| crystal | symmetry | system | functional | remark | result | experiment |
|---|---|---|---|---|---|---|
| CaSnTe2 | P4/mmm, #123 | - | TASK | - | m_e* 0.09 m₀ | - |
| Mg3S2Se | P63mc, #186 | under 2 GPa | G0W0+BSE | - | reflectance (589 nm) 12.62 %; n(589 nm) 2.102 | - |
| CuCrCl3Br | P1, #1 | - | DFT-r2SCAN | not the ground state | net magnetization 0.00 μB per atom | - |
| Ta2VO6 | P42/mnm | - | LAK | not the ground state | theoretical band gap 0.43 eV | - |
| Hg2Cd3S4Te | R3m, #160 | biaxially strained by +0.75% in the (10-10) plane | DFT-r2SCAN | - | ΔE vs. the undeformed cell 0.452 meV atom⁻¹; direction-averaged in-plane stress σ_ip (positive for tension) 0.478 GPa | - |
| AuBiTe | C2/c | +0.8% biaxial strain in the (001) plane | DFT-HSE06 | - | cell volume per atom 29.9 Å³ per atom | - |
| Cs2Ba2PAs | P4mm, #99 | - | B1WC | - | theoretical band gap 1.73 eV | - |
| LiCd2GaS4 | I-42m, #121 | - | LAK | - | theoretical direct band gap 2.857 eV | - |
| TiCuAg | P6/mmm, #191 | - | TM | - | density of states within about 0.4 eV of the Fermi energy 0.746 states/eV per atom | - |
| Mo3Ir2Cu3 | R32, #155 | - | r²SCAN+rVV10 | - | cell volume per atom 13.9 Å³ per atom | - |
| ordered Sn3.5Ge2.5C | Cm, #8 | - | PET-MAD-S 1.6 (machine-learned potential) | - | modulus of rigidity (Hill average) 28.79 GPa; E_VRH 74.28 GPa; isotropic Poisson ratio (VRH) 0.290; polycrystalline longitudinal sound velocity 4.074 km/s; v_t (polycrystal) 2.215 km/s; Debye temperature from elastic constants 252.9 K | - |
| BiHfZr2N4 | P2/m, #10 | - | DFT-PBEsol | - | Debye temperature from elastic constants 450.2 K | - |
| InGa7Te3Se5 | P3m1, #156 | biaxially strained by +1.5% in the (0001) plane | HSE06+D3 | - | strain along the (0001) plane normal -0.847 % | - |
| CrAlF6 | P4/mmm, #123 | uud spin arrangement | PBEsol+U | doubtful | E − E(FM start) -16.89 meV per Cr atom | - |
| Nb2CSe2 | R-3m, #166 | initial space group C2/m | DFT-r2SCAN | doubtful: it includes the strain energy of another functional's geometry | formation energy per atom -0.93 eV/atom | - |
| ScPd2Sb | Fm-3m | - | RPA@r²SCAN | - | formation energy per atom -0.90 eV/atom | - |
| Fe3Au8 | C2/m, #12 | cell parameters taken from Fe3Pd8 | AM05 | - | density of states within about 0.4 eV of the Fermi energy 0.825 states/eV per atom; spin polarisation in the vicinity of the Fermi level -67.46 %; highest spin magnetic moment among all atomic sites 2.907 μ_B | - |
| C10H10Cl2HgN6O2 | P-1, #2 | under 1 GPa | HSE06+D3 | - | theoretical direct band gap 3.610 eV | - |
| InGaB2As4 | Cm, #8 | - | PET-MAD-S 1.6 (machine-learned potential) | - | lowest zone-center optical phonon frequency (negative if imaginary) 60.25 1/cm | - |
| Zr3Sc3Rh4In6 | Amm2, #38 | under 4 GPa | SCAN+rVV10 | - | theoretical band gap 0.00 eV | - |
| Ni7Au2 | P-62m, #189 | - | EAM (force field) | without LO-TO splitting | highest phonon wavenumber at q = 0 (without LO–TO splitting) 267 1/cm | - |
| In2Ga2PSb3 | P-4m2, #115 | - | DFT-HSE06 | - | theoretical band gap 0.42 eV | - |
| Ba2SrY3Ag3Sn3 | Imm2, #44 | - | DFT-HSE06 | - | cell volume per atom 29.7 Å³ per atom | - |
| Mg2CdHgTe4 | I-4, #82 | biaxially strained by -3% in the (001) plane | DFT-HSE06 | - | m_e* 0.14 m₀ | - |
| BaZrPbO5 | C2/c, #15 | - | DFT-HSE06 | - | theoretical band gap 2.67 eV | - |
| YPd4Cu2Al | R-3m | - | DFT-r2SCAN | - | cell volume per atom 15.4 Å³ per atom | - |
| UAgSi | P63/mmc, #194 | - | SCAN+rVV10 | - | density of states within about 0.2 eV of the Fermi energy 0.957 states/eV per atom; spin polarisation in the vicinity of the Fermi level 50.98 %; highest spin magnetic moment among all atomic sites 2.818 μ_B | - |
| C9H8BrNO | P-1, #2 | under 2 GPa | r²SCAN+D3(BJ) | - | lowest zone-center optical phonon frequency (negative if imaginary) 61.54 1/cm | - |
| C12H12N2Te2 | P-1, #2 | - | r²SCAN+D3(BJ) | doubtful: the cell isn't fully relaxed | cell volume per atom 11.3 Å³ per atom | volume 11.63 Å³/atom (93 K, diffraction) |
| Mo2C | Pbcn | +1.5% biaxial strain in the (100) plane | HISS | - | cell volume per atom 12.2 Å³ per atom | - |
| Cd3Zn4SSe6 | Cm, #8 | +1.5% strain along the [010] axis, no transverse cell relaxation | DFT-PBEsol | - | m_e* 0.08 m₀ | - |
| MgAl2Se2S2 | P-4, #81 | - | DFT-HSE06 | - | formation energy per atom -1.23 eV/atom | - |